Within PET-OMAD-S (machine-learned potential), Hf₃SiCN₃ (P4mm, #99) is found to have an E_form of -1.19 eV/atom.

ZrTiS4 (P-4m2) was studied in DFT (PBE) (remark: doubtful: it includes the strain energy of another functional's geometry), where its E_form equals -1.16 eV/atom.

Within DFT (LDA), InGa₃Sb₃As (P3m1, #156) is found to have an E_form of -0.12 eV/atom.

dicopper tin trisulfide (Cu₂SnS₃) (Cm, #8) (ordered, space group Cm) was studied in revTPSS (remark: doubtful: it includes the strain energy of another functional's geometry), where its E_form equals -0.19 eV/atom. In experiments on Cu2SnS3 (Cc), the formation enthalpy is -263.8 kJ/mol, or -0.4557 eV/atom (powder, measured enthalpy of 2CuS + SnS reaction).

Within r2SCAN+rVV10, germanium(II) telluride (GeTe) (F-43m, #216) is found to have an E_form of 0.31 eV/atom. In the lab, GeTe (R3m) shows a formation enthalpy of -7.8 kcal/mol (298 K).

Ba₂ZrSnO₆ (P4/mmm, #123) was studied in DFT (LDA) (remark: doubtful: it includes the strain energy of another functional's geometry), where its E_form equals -3.22 eV/atom.

Within DFT (PBEsol), ScBiAl2O6 (R32) is found to have an E_form of -2.71 eV/atom.

cobalt monogermanide (CoGe) (P6₃/mmc, #194) was studied in DFT (LDA), where its E_form equals 0.17 eV/atom.

Ru2PtNi (P3m1) was studied in DFT (PBE), where its E_form equals 0.03 eV/atom.

Sn₂Cd₂Se₃Te (P4/mmm, #123) was studied in SevenNet-0 (machine-learned potential), where its E_form equals -0.42 eV/atom.

Within DFT (PBEsol), HfZrGe₂O₈ (Cm, #8) is found to have an E_form of -2.51 eV/atom.

Within DFT (LDA), Sc₂YN₃ (P-3m1, #164) is found to have an E_form of -2.28 eV/atom.

Ga₂PBr (R3m, #160) was studied in PET-MAD-S 1.6 (machine-learned potential) (remark: doubtful: it includes the strain energy of another functional's geometry), where its E_form equals -0.34 eV/atom.

rutile platinic oxide was studied in DFT (PBE) (remark: doubtful: it includes the strain energy of another functional's geometry), where its E_form equals -0.43 eV/atom. Experimentally, PtO2 (phase not stated) has a formation enthalpy of -133.98 kJ/mol (298 K).

TaNb2WB4 (R3m) was studied in DFT (PBE), where its E_form equals -0.53 eV/atom.

Fe₆Co (C2/m, #12) was studied in DFT (PBE), where its E_form equals -0.01 eV/atom.

Within BLYP, CrHI (P6₃/mmc, #194) (remark: doubtful: it includes the strain energy of another functional's geometry) is found to have an E_form of 0.01 eV/atom.

MgCr₄S₈ (R3m, #160) was studied in MACE-MPA-0 (machine-learned potential) (remark: doubtful), where its E_form equals -0.72 eV/atom.

AuHgPbP₂ (Cm, #8) was studied in DFT (PBEsol), where its E_form equals -0.03 eV/atom.

Within MACE-MPA-0 (machine-learned potential), HfNb₂TiSi₈ (Amm2, #38) is found to have an E_form of -0.50 eV/atom.

Within MACE-MPA-0 (machine-learned potential), MnFe₂Ni₃ (P4/mmm, #123) is found to have an E_form of -0.03 eV/atom.

hafnium(III) nitride (HfN) (P6₃/mmc, #194) (starting from the NiAs-type structure) was studied in DFT (PBEsol), where its E_form equals -1.61 eV/atom. Experimentally, HfN (B1, Fm-3m) has a formation enthalpy of -88.2 kcal/mol (298 K).

KAlZr2O6 (Amm2) (started as Amm2) was studied in DFT (PBEsol), where its E_form equals -2.88 eV/atom.

Within AM05, LuSc₂AlN₄ (I-4m2, #119) is found to have an E_form of -1.82 eV/atom.